DFT results

Calculations on CsCl-type KI(110) surface (d$_{slab}$ = 6.1 Å) with DFT-PBE yield an ionization energy of 5.11 eV. Measurements on KI (Fm-3m) find an ionisation energy of 7.3 eV (photoemission threshold).
With DFT-PBE, we obtain for Sr2Ca2InBi [Pmm2] a mean density of states in a window of roughly ±0.4 eV centred on E$_{F}$ of 0.693 states/eV per atom and a Ca$_{4}$InBi–Sr$_{4}$InBi mixing energy (P4mm endmembers as reference) of 1.763 meV atom⁻¹.
Calculations on wurtzite InP(10$\bar{1}$0) surface (d$_{slab}$ = 10.7 Å) with DFT-PBE yield a calculated E$_{g}$ (direct) of 1.149 eV. As measured, InP (P63mc) has a band gap of 1.42 eV (nanostructure, 300 K, photoluminescence).
With r²SCAN+rVV10, we obtain for Ge1 Si5(11$\bar{2}$0) surface [P3m1] (film thickness: 3.9 Å, termination: H) an E$_{vac}$ − E$_{CBM}$ of 2.83 eV.
Calculations on ordered TlAlPSb$_{0.25}$As$_{0.75}$ [P3m1] with DFT-PBE yield a TlAlPAs–TlAlPSb mixing energy (P3m1 endmembers as reference) of 5.351 meV atom⁻¹.
With GLLB-SC, we obtain for an isolated sheet of ordered AlTe$_{0.5}$Se$_{0.5}$ (remark: doubtful) an electron band mass of 0.48 m_0.
Calculations on CSi5 [P-6m2] with AM05 yield a mean density of states in a window of roughly ±0.4 eV centred on E$_{F}$ of 0.145 states/eV per atom.
With DFT-PBEsol, we obtain for a N-on-O substitution (site 1 of 6) in ordered In$_{0.5}$Ga$_{1.5}$O$_{3}$ [Cm] (x_N = 16.7%) a lattice constant c of 6.423 angstrom and an average bond length at the dopant site (3 nearest neighbors) of 1.911 angstrom.
Calculations on Ag2 Ni1 Sn1 [P4/nmm] with DFT (LDA) yield a mean density of states in a window of roughly ±0.2 eV centred on E$_{F}$ of 0.456 states/eV per atom.
Calculations on As1 Ga3 P1 Sb1(010) surface [Cm] (d$_{slab}$ = 6.1 Å) with DFT-PBEsol yield an ionization energy of 4.97 eV.
With PBE+D3(BJ), we obtain for an isolated sheet of ordered W$_{0.5}$Mo$_{0.5}$Se$_{1.5}$Te$_{0.5}$ [Pmn2$_{1}$] (layer count 1) (remark: doubtful) an ionization energy of 5.25 eV.
Calculations on GaAlSbBi [R3m] with DFT-PBE yield a lattice constant a of 4.472 angstrom and a lattice constant c of 21.95 angstrom.